* Ag₃TiZn₁₂ (P4/mmm), neutral vacant Zn site (site 1 of 5), 32 atoms per supercell: r2SCAN+SOC near-Fermi-level density of states (DOS, window half-width ≈ 0.4 eV) 0.326 states/eV per atom
* BaTiO3 (Amm2), Cr substituting for Ti, 1 in 8: r2SCAN calculated maximum gap around the Fermi energy 1.093 eV, calculated electronic gap between occupied and empty levels 0.614 eV; vs experiment: undoped BaTiO3 (P4mm): band gap 3.25 eV
* Co₅Ga₆Mn(001) slab (Immm), 18.0 Å slab: PBEsol net magnetization 0.18 μB/atom
* Hf₅In₃, film with its surfaces parallel to the (110) planes, ~11 Å thick ({100} of the parent cubic lattice), outermost In replaced by Sn: v2-sregTM vacuum work function 4.03 eV
* KGaH2 (Cmcm), (001) surface, 18.0 Å film: HSE06 ionisation energy 2.75 eV
* Se₄SnZr (P2/c), ultrathin sheet, number of layers: 2: r2SCAN ionisation energy 6.30 eV
* Rh₈Ru(100) slab (I4/mmm), 12.0 Å slab: HSE06 near-Fermi-level density of states (DOS, window half-width ≈ 0.2 eV) 0.773 states/eV per atom
* Mg₂Si (magnesium silicide) (P4/nmm), (100) slab, 6.2 Å slab: r2SCAN (remark: doubtful) near-Fermi-level density of states (DOS, window half-width ≈ 0.2 eV) 0.574 states/eV per atom
* B1 plutonium monotelluride(110) slab, 6.5 Å slab: r2SCAN (remark: doubtful: it includes the strain energy of another functional's geometry) surface formation energy 0.58 J m-2
* HfSbTi (P4/nmm), neutral vacant Ti site, 24-atom host supercell, chemical potentials taken from the elemental phases: LDA (remark: doubtful: it includes the strain energy of another functional's geometry) E_form 1.75 eV
* Ba2MnWO6 (I4/mmm): mBEEF (remark: not the ground state) largest atomic spin magnetic moment 4.505 μ_B; vs experiment: Ba2MnWO6 (Fm-3m): ordered moment 4.5 μB (for Mn, give or take 0.1, at 2 K, by neutron diffraction, on a powder)
* Sc₇Te (Cmcm), I incorporated on the Te sublattice, substituted fraction x = 1/4: SG4 near-Fermi-level density of states (DOS, window half-width ≈ 0.4 eV) 1.321 states/eV per atom